First-principles data

formula & space group & case & method & remark & result & measured \\
\hline
magnesium zinc oxide (MgZnO2) & P3m1, trigonal & (11-20) face, t_film = 6.6 Å & PBEsol & doubtful: it includes the strain energy of another functional's geometry & E_surf 1.4 J m⁻² & - \\
calcium aluminum silicide (CaAl2Si2) & P-3m1, trigonal & Ga_{Si} defect, doped with 8.33% gallium & PBE & - & electronic density of states near the Fermi level (within about 0.4 eV) 0.169 states/eV per atom & - \\
manganese cobalt copper antimonide (Mn2CoCuSb2) & R3m, rhombohedral & Vac_{Co}[0] defect, supercell size: 24 atoms, reference: pure elements & PBE & - & ΔE_f 0.9 eV & - \\
potassium silver gold antimonide (K4AgAuSb2) & C2/m, monoclinic & - & PBE & - & incompressibility 17 GPa & - \\
Fe2P2S3Se3 & Cm, monoclinic & - & rVV10 & - & avg. interlayer spacing 6.510 Å & - \\
In2GaAs3 & P3m1 & - & PBE & - & formation energy from the elements -0.3 eV per atom & - \\
titanium tin selenide (TiSnSe) & P3m1, trigonal & - & PBE & - & electronic density of states near the Fermi level (within about 0.4 eV) 0.621 states/eV per atom & - \\
beta-molybdenum digermanide & - & (101) face, t_film = 9.3 Å & PBE & - & electronic density of states near the Fermi level (within about 0.2 eV) 0.571 states/eV per atom & - \\
beta-gallium selenide & - & two-dimensional (2D) nanosheet, 3 ML & PBE+D3(BJ) & - & average nearest-neighbor distance 2.461 Å; height difference Δz between the highest and lowest atoms 20.77 Å; avg. interlayer spacing 7.979 Å & - \\
lead(II) bromide & - & two-dimensional (2D) nanosheet & HSE06@PBE & - & calculated E_gap 3.5 eV & - \\
Pd-Ag compound Pd3Ag & I4/mmm, tetragonal & (100) face, t_film = 5.8 Å & PBE & doubtful: it includes the strain energy of another functional's geometry & E_surf 1.4 J m⁻² & - \\
W3Ge2Si4 & C2/m, monoclinic & (010) face, t_film = 6.8 Å & SCAN & - & electronic density of states near the Fermi level (within about 0.2 eV) 0.668 states/eV per atom & - \\
molybdenum sulfide selenide & P-3m1, trigonal & +3.6% biaxial strain in the (0001) plane, indexed on the ordered cell & rev-vdW-DF2 & - & unit cell dimension a 3.327 Å; c lattice constant 12.54 Å & - \\
Hf2Sn2S5Se3 & Pm, monoclinic & - & LDA & doubtful: it includes the strain energy of another functional's geometry & formation energy from the elements -0.9 eV per atom & - \\
CsNC & Amm2, orthorhombic & C_{i}[0] defect, 36-atom supercell & PBEsol & - & calculated widest gap in the density of states around E_F 2.585 eV; calculated occupied-unoccupied gap 2.585 eV & - \\
Al & Fm-3m & Sn substituting for Al, 1 in 27 & PET-OMAD-S (machine-learned potential) & - & ΔE_sub 0.7 eV & - \\
tantalum niobium carbide (Ta2NbC3) & P-3m1, trigonal & - & PBE & - & electronic density of states near the Fermi level (within about 0.4 eV) 0.327 states/eV per atom & - \\
Mg3ICl5 & P31m & - & r2SCAN+D3(BJ) & - & atomic volume 25 Å³/atom & - \\
tin silicide (SnSi7) & P-43m, cubic & C_{Si} defect (next to 3 Si and 1 Sn), 1/28 substitution & PBE & - & ΔE_sub 1.4 eV & - \\
nickel copper oxide (NiCuO4) & Imma, orthorhombic & (110) face, t_film = 7.9 Å & PBEsol & - & net magnetic moment μ 0.1 μB/atom & - \\
TaNb2CN2 & Immm & (010) surface, 4.4 Å film & PBE & - & electron work function 3.2 eV & - \\
molybdenum chromium nitride (Mo3CrN4) & P-3m1, trigonal & (10-10) face, t_film = 4.9 Å & PBE & doubtful & electron work function 4.8 eV & - \\
cadmium zinc sulfide (CdZnS2) & R3m, rhombohedral & (11-20) face, t_film = 3.9 Å & PBE+D3(BJ) & doubtful: it includes the strain energy of another functional's geometry & E_surf 0.5 J m⁻² & - \\
In & Fm-3m & (001) surface, 16.4 Å film & PBE & - & electron work function 3.7 eV & In (phase not stated): work function = 4.12 eV (polycrystal or average over low-index faces) \\
Mo3Se2S4 & - & Vac_{Se}[0] defect in a sheet, 36-atom supercell & PBE & doubtful & E_vac − E_CBM 4.5 eV & - \\
Nb2W3C2N3 & P3m1 & - & PBEsol & - & electronic density of states near the Fermi level (within about 0.4 eV) 0.289 states/eV per atom & - \\
In4Se3S & P2_1, monoclinic & - & PET-MAD-S 1.6 (machine-learned potential) & doubtful: it relaxed to a cell whose proportions differ from the given one's by over 8% & polycrystalline shear modulus in the Voigt-Reuss-Hill approximation 19.57 GPa; Young's modulus E in the Hill approximation 48.16 GPa; highest phonon frequency at q = 0 for the cell used in the calculation 298.5 cm-1; mixing enthalpy with respect to Pnnm InS and Pnnm InSe 4.093 meV atom⁻¹; Poisson's ratio (Voigt–Reuss–Hill average) 0.231; longitudinal sound speed in the polycrystalline material 3.149 km/s & - \\
scandium gallium aluminum nitride (Sc2GaAl3N6) & C2/m, monoclinic & - & PET-OMAD-S (machine-learned potential) & - & polycrystalline shear modulus in the Voigt-Reuss-Hill approximation 153.2 GPa; Young's modulus E in the Hill approximation 372.3 GPa; highest phonon frequency at q = 0 for the cell used in the calculation 674.1 cm-1; mixing enthalpy with respect to R-3m ScAlN2 and R-3m GaAlN2 8.015 meV atom⁻¹ & - \\
löllingite (iron diarsenide) & - & (100) face, t_film = 15.8 Å & PBE & doubtful: it includes the strain energy of another functional's geometry & E_surf 2.0 J m⁻² & - \\
barium cadmium phosphide (BaCd2P2) & P-3m1, trigonal & - & PBE & - & unit cell dimension a 4.451 Å; c lattice constant 7.601 Å & a = 4.402 Å (powder, Guinier X-ray diffraction) \\
tungsten(VI) oxide & P4/nmm, tetragonal & - & HSE06@PBE & - & calculated E_gap 2.2 eV & WO3 (P21/c): band gap = 2.8 eV (n-type) \\
Ag-Cu-Sn compound Ag2CuSn & P2_1/m, monoclinic & (010) face, t_film = 4.6 Å & PBE & - & calculated E_gap 0.0 eV & - \\